formula & symmetry & case & functional & magnetic moment per atom [μB/atom] & lab value \\
\hline
Ti$_{3}$VSe$_{3}$Te$_{5}$ & P3m1, #156 & - & r2SCAN+rVV10 & 0.08 & - \\
Ca$_{2}$MnBiO$_{6}$ & C2/m, #12 & - & DFT-PBEsol & 0.27 & - \\
MnNi$_{3}$ & P6$_{3}$/mmc, #194 & - & r2SCAN+SOC & 1.38 & MnNi3 (Cu3Au type, Pm-3m): saturation moment per atom = 1.1 μB (0 K, ordered) \\
orthorhombic Rh$_2$USi$_2$ & Fmmm & biaxial ε$_∥$ = +1.5%, (110) plane & hybrid DFT (HSE06) & 0.00 & - \\
UBiTe & P4/nmm, #129 & +2% biaxial strain in the (001) plane & PBEsol+SOC & 0.74 & unstrained UBiTe (P4/nmm): saturation moment per atom = 0.7333 μB (single crystal, along c, 2 K, VSM magnetisation against field) \\
VZrS$_{2}$Se$_{2}$ & P$\bar{3}$m1, #164 & at 2 GPa & DFT (LDA) & 0.12 & - \\
Ti$_{3}$RhCo$_{4}$Ir$_{4}$ & P2/m, #10 & - & r2SCAN+rVV10 & 0.58 & - \\
GdHO$_{2}$ & P2$_{1}$/m, #11 & - & HSEsol & 1.75 & - \\
Mn2PtPdNi2 & P4/mmm & at 2 GPa & DFT (LDA) & 1.27 & - \\
B20 MnSi & P2$_{1}$3, #198 & - & DFT (r2SCAN) & 1.01 & saturation moment per atom = 0.2 μB (magnetization measurement) \\
Zr$_{3}$Cr$_{2}$Cu & Cmmm, #65 & - & DFT-PBEsol & 0.41 & - \\
MnP$_{2}$Se$_{2}$ & P$\bar{3}$m1, #164 & - & DFT (LDA) & 0.40 & - \\